Calculated properties

InAuHf in F-43m, #216, (001) biaxial strain, ε = +1% by DFT-PBEsol -> energy relative to the unstrained cell 2.326 meV/atom, mean in-plane stress, positive in tension 1.804 GPa
MgScCu2 in P63/mmc by DFT-HSE06 -> density of states within about 0.2 eV of the Fermi level 0.597 states/eV per atom
PdTi2ZrO in I4/mcm, #140 by DFT-HSE06 -> density of states within about 0.2 eV of the Fermi level 0.611 states/eV per atom
CuCdCsSe2 in Cmme, #67, cell parameters taken from CsMgCuSe2 by DFT-HSE06 -> computed band gap 2.79 eV
Zn2Ge2P3As in C2, #5 by PET-OMAD-S (machine-learned potential) -> volume 20.3 Å³ per atom
Ca2ZnSi in Amm2 by HISS -> computed band gap 0.00 eV
NiMo in P4/nmm, #129 by MS-B86bl -> volume 13.1 Å³ per atom
GaIn3PSb3 in Pm, #6, [001], [010] shear strain component = +3% by DFT-r2SCAN -> mean distance to the nearest neighbour 2.630 Å, shortest distance from P to its first shell of neighbours 2.451 Å, longest distance from P to its first shell of neighbours 2.679 Å
CdSr in Pm-3m, #221 by PET-OMAD-S (machine-learned potential) -> volume 31.2 Å³ per atom [experimental value: volume 32.07 Å³/atom (diffraction)]
Al3ZnTi3Si2 in P-62m, #189 by PET-OMat-S (machine-learned potential) -> elastic constant C44 65.22 GPa, Poisson's ratio (Hill average) 0.313, longitudinal speed of sound in a polycrystal 6.687 km/s, transverse speed of sound in a polycrystal 3.488 km/s, elastic Debye temperature 468.0 K
tetragonal barium tungstate by PET-OMat-S (machine-learned potential) -> volume 17.7 Å³ per atom
BiSAt in P2_1/m, #11, ε_[100] = +4.5%, uniaxial by rVV10 -> volume 37.4 Å³ per atom